Simulation summary

PBEsol+DMFT run on tetragonal Pd₅Co₃ (P4/mmm, #123) finished: largest long-lived d-shell local moment in the paramagnetic state = 1.848 Bohr magnetons, maximum instantaneous local moment of a d shell = 1.982 Bohr magnetons
r2SCAN meta-GGA run on triclinic Hg₆TeSe₅ (P1, #1) finished: volume per atom = 28.9 Å³ per atom
TASK run on sinoite (disilicon dinitride oxide) finished: direction-averaged hole mass mh (harmonic mean) = 2.088 m_e
r2SCAN+D4 run on triclinic C₄H₅N₃O₅ (P1̄, #2), -2.4% isotropic strain within the (001) plane finished: calculated energy band gap = 2.84 eV
GGA-PBEsol run on orthorhombic WO₃ (tungsten(VI) oxide) (Pbcn, #60), at a pressure of 4 GPa (remark: doubtful: the result may have an error that comes from the set-up or the analysis) finished: direction-averaged hole mass mh (harmonic mean) = 1.802 m_e
r2SCAN+rVV10 run on orthorhombic BiInO₄ (Cmcm, #63) finished: volume per atom = 14.9 Å³ per atom
PET-OMAD-S+D3(BJ) (machine-learned potential) run on triclinic GaCdAgTe₃ (P1, #1), 71% unlike-species pairs, Cm ordering finished: volume per atom = 30.3 Å³ per atom
SCAN run on hexagonal Al₆Zn₂Fe (P6̄2m, #189), +1% isotropic strain within the (0001) plane finished: calculated energy band gap = 0.00 eV
GGA-PBEsol run on tetragonal Ti₂YN₃ (I4/mmm, #139), (001) plane strained biaxially by +2%, remaining dimensions unchanged finished: E_strained − E_unstrained = 14.25 meV/atom, half-trace of the in-plane stress tensor (compression negative) = 10.02 GPa
DFT-LDA run on trigonal VCuRb₂Cl₆ (P3̄m1, #164) finished: density of states within about 0.2 eV of the Fermi energy = 0.682 states/eV per atom, spin polarisation near the Fermi level = 99.50 %, largest local magnetic moment (spin contribution) = 1.888 Bohr magnetons
GGA-PBEsol run on trigonal ordered Hf₀.₅Zr₀.₅Fe₂ (P3̄m1, #164) finished: ΔHf = -0.33 eV/atom
HSE06 hybrid DFT run on Li2NiBr5 (Cm), -0.8% biaxial strain in the (010) plane finished: largest local magnetic moment (spin contribution) = 0.985 Bohr magnetons
MS-B86bl run on MnCo2Pb (Fm-3m), -1.5% uniaxial strain along [001] finished: density of states within about 0.2 eV of the Fermi energy = 0.550 states/eV per atom, average electron speed at the Fermi level = 4.252 10⁵ m/s, spin polarisation near the Fermi level = 7.36 %, largest local magnetic moment (spin contribution) = 3.490 Bohr magnetons, E_strained − E_unstrained = 1.250 meV/atom, uniaxial stress (+ tensile, − compressive) = -1.993 GPa
MACE-MPA-0 (machine-learned potential) run on orthorhombic Ir₄FeCr₄ (Imm2, #44) finished: ΔHf = -0.06 eV/atom
PET-OMat-S (machine-learned potential) run on trigonal VWSi₃C₅ (P3m1, #156) finished: compression modulus = 205 GPa
PET-MAD-S 1.6 (machine-learned potential) run on monoclinic aluminum niobate, sheared by +3% between the [100] and [010] axes finished: E_strained − E_unstrained = 2.108 meV/atom, tangential stress = 1.882 GPa
MACE-MPA-0 (machine-learned potential) run on monoclinic NiGe (nickel germanide) (C2/m, #12), +1% isotropic strain within the (001) plane finished: E_strained − E_unstrained = 1.929 meV/atom, half-trace of the in-plane stress tensor (compression negative) = 2.233 GPa
rev-vdW-DF2 run on orthorhombic MoSnS₄ (Pmma, #51), -0.8% isotropic strain within the (010) plane finished: volume per atom = 19.7 Å³ per atom
MACE-MPA-0 (machine-learned potential) run on AgCu3In3 (I4mm) finished: volume per atom = 18.0 Å³ per atom
r2SCAN meta-GGA run on monoclinic HfGeO₄ (hafnium germanate) (C2/m, #12), keeping the TiGeO₄ lattice finished: E_onset (α = 10 μm⁻¹) = 5.436 eV, R at 589 nm = 10.93 %, RI at 589 nm = 1.988, k (589 nm) = 0.000, RI at 193 nm = 2.469, k (193 nm) = 0.372
r2SCAN meta-GGA run on trigonal Al₃AgTi (P3m1, #156), at a pressure of 15 GPa finished: lattice parameter a = 4.156 angstrom, cell length c = 5.334 angstrom, mass density = 4.927 g/cm³, average nearest-neighbor distance = 2.525 angstrom, shortest Al–neighbor distance in the first coordination shell = 2.475 angstrom, maximum first-shell Al–neighbour separation r_max = 2.981 angstrom
r2SCAN0 run on orthorhombic AlGa₄As₃Sb₂ (Imm2, #44) finished: calculated direct band gap = 1.759 eV
MACE-MPA-0+D3(BJ) (machine-learned potential) run on HT-CuCN (R3m), on the lattice of AgCN finished: compression modulus = 14 GPa
SCAN run on tetragonal SnCs₂Cl₂At₂ (I4/mmm, #139) finished: direction-averaged hole mass mh (harmonic mean) = 0.344 m_e
AM05 run on pyrite-type palladium diselenide finished: volume per atom = 19.4 Å³ per atom; vs measured: PdSe2 (Pbca): volume = 21.20 Å³/atom (diffraction)
SevenNet-0 (machine-learned potential) run on orthorhombic NiLa₂P (Pnma, #62) finished: volume per atom = 23.9 Å³ per atom
HSE06 hybrid DFT run on rhombohedral Be₄MgSSe₄ (R3m, #160), (101̄0) plane strained biaxially by +3%, remaining dimensions unchanged finished: calculated direct band gap = 3.493 eV
rMS-RPBEl run on infinite-layer FeCaO₂ (P4/mmm, #123) finished: R at 589 nm = 9.385 %, RI at 589 nm = 1.732, k (589 nm) = 0.426, RI at 193 nm = 1.874, k (193 nm) = 0.609
DFT-LDA run on L10 NiPt (P4/mmm), -1.2% biaxial strain in the (100) plane finished: density of states within about 0.2 eV of the Fermi energy = 1.794 states/eV per atom, average electron speed at the Fermi level = 2.977 10⁵ m/s, largest local magnetic moment (spin contribution) = 0.000 Bohr magnetons; vs measured: unstrained Ni0.5Pt0.5 (alloy, Fm-3m): ordered moment = 0.28 μB (for Ni, magnetic diffuse neutron scattering)
GGA-PBEsol run on hexagonal SnCoFe (P6₃/mmc, #194) finished: volume per atom = 13.7 Å³ per atom
GGA-PBEsol run on orthorhombic Ga₂Pd₃Ni₃ (Pmmm, #47) finished: longitudinal sound speed in the polycrystalline material = 5.213 km/s, S-wave velocity of the polycrystalline material = 2.516 km/s, θD from elastic constants = 360.4 K
optPBE-vdW run on orthorhombic AgC₆F₅ (pentafluorophenylsilver) (Cmcm, #63) finished: electron effective mass = 1.51 m_e